PBEsol gives LiKSe [P-6m2] (remark: without LO-TO splitting) a highest-frequency Γ mode without LO–TO splitting of 377 1/cm.

HSE06 predicts that YZrSn2 [Pm] has a mean atomic volume of 24.9 Å3/atom.

PBEsol predicts that ZnCdMg2S4 [Cm] has a harmonic average of the effective mass of holes over crystal directions of 0.655 m_e, a G_VRH of 20.19 GPa, a modulus of elasticity (Hill average) of 54.68 GPa, a highest Gamma-point phonon wavenumber of the calculated cell of 357.7 1/cm, a Poisson's ratio (Hill) of 0.354 and a speed of sound (longitudinal, polycrystalline) of 5.194 km/s.

r2SCAN gives inverse perovskite SnSr3O a mass density of 4.843 g cm⁻³, an average distance from each atom to its closest neighbor of 2.786 angstrom, an a-axis length of 5.147 angstrom and an average distance from the Sn site to its 12 nearest neighbors of 3.639 angstrom. In the lab, it shows a density of 4.78 g/cm³ (perovskite type) and a = 5.137 Å (300 K, synchrotron powder XRD).